Computed values

| Crystal | Symmetry | Case | Functional | Computed energy band gap [eV] | experiment |
|---|---|---|---|---|---|
| KBaBO3 | C2/m | - | DD-r2SCANH+SOC | 6.95 | - |
| cubic nitrogen dioxide | - | - | RS-DDH | 6.57 | - |
| cubic CaAg2In | Fm-3m, No. 225 | pressure: 4.5 GPa | rSCAN | 0.00 | - |
| SrNbNO2 | P4mm | - | PBEsol | 1.09 | SrNbNO2 (alloy, I4/mcm): band gap 1.9 eV (optical absorption edge) |
| ZrAg2In | P2/m | - | HSE06 | 0.00 | - |
| LaNi | R-3m | - | SCAN | 0.00 | LaNi (Cmcm): band gap 0 eV (a metal, no gap) |
| beta-gallium(II) sulfide | P63/mmc, No. 194 | +2.25% [0001] uniaxial strain, lateral dimensions fixed | HSE06+D3(BJ) | 2.59 | unstrained GaS (P63/mmc): band gap 2.5 eV |
| beta-SrBr2 | Fm-3m | - | PBEsol | 4.13 | - |